We ran PET-OMat-S (machine-learned potential) on Pd2LaEuSb2 (P-3m1) and found that its average volume per atom is 25.6 Å³/atom.
When Ba2La4SO7 (R3m) is calculated with PET-OMAD-S+D3(BJ) (machine-learned potential), the average volume per atom is 20.3 Å³/atom.
We ran DFT (LDA) on BiSbTe2S (P2/m) and found that its average volume per atom is 29.0 Å³/atom.
We ran AM05 on Zr2Mo3Ir (R-3m) and found that its average volume per atom is 17.3 Å³/atom.
We ran vdW-DF3-opt1 on Ta10VCr (C2/m) and found that its average volume per atom is 16.8 Å³/atom.
When Al4In4NAs7 (R3m) is calculated with DFT (r2SCAN), the average volume per atom is 23.8 Å³/atom.
We ran r²SCAN+D4 on CdMg2I6 (C2/m) and found that its average volume per atom is 35.6 Å³/atom.
When VAlCs2Te4 (C2) is calculated with DFT (LDA), the average volume per atom is 37.1 Å³/atom.
When CdSnSe2 (P4/mmm) is calculated with DFT (r2SCAN), the average volume per atom is 25.0 Å³/atom.
We ran hybrid DFT (HSE06) on MgAs2O6 (C2/m) and found that its average volume per atom is 12.6 Å³/atom.
When ZnAuAgMgCa (C2221) is calculated with r²SCAN+D3(BJ)-ATM+SOC, the average volume per atom is 20.7 Å³/atom.
We ran PET-OMat-S (machine-learned potential) on HfMoC (P31m) and found that its average volume per atom is 14.1 Å³/atom.
When ZnSnO3 (C2/m) is calculated with rigid-ion Morse (force field), the average volume per atom is 12.1 Å³/atom.
We ran BEEF-vdW on hexagonal SnNi3 and found that its average volume per atom is 13.2 Å³/atom. In experiments on it, the volume is 12.89 Å³/atom (diffraction).
We ran rev-vdW-DF2 on Sr2CuSi (Amm2) and found that its average volume per atom is 28.0 Å³/atom.
When AuAg2In (I4/mmm) is calculated with r²SCAN+rVV10, the average volume per atom is 18.0 Å³/atom.
We ran DFT (LDA) on CoZr2 (I4/mcm) and found that its average volume per atom is 17.1 Å³/atom. In the lab, it shows a volume of 18.62 Å³/atom (diffraction).
We ran TM on MnTe (manganese monotelluride) (F-43m) and found that its average volume per atom is 31.0 Å³/atom. When MnTe (P63/mmc) is measured, the volume is 25.08 Å³/atom (diffraction).
When Ag4Cu4Ge (I4/mmm) is calculated with MACE-MPA-0 (machine-learned potential), the average volume per atom is 15.3 Å³/atom.
When Ti4CoNi7 (P2/m) is calculated with DFT (r2SCAN), the average volume per atom is 12.2 Å³/atom.
When Ta2HfN (P4/nmm) is calculated with hybrid DFT (HSE06), the average volume per atom is 15.1 Å³/atom.
We ran DFT-PBEsol on Hg4BeSe5 (I-4) (-2% (001) biaxial strain) and found that its average volume per atom is 25.4 Å³/atom.
We ran hybrid DFT (HSE06) on Cu3Ag2Ta (P4mm) (at 16 gigapascals) and found that its average volume per atom is 13.5 Å³/atom.
When InPdAgLa (R3m) is calculated with DFT (r2SCAN), the average volume per atom is 23.5 Å³/atom.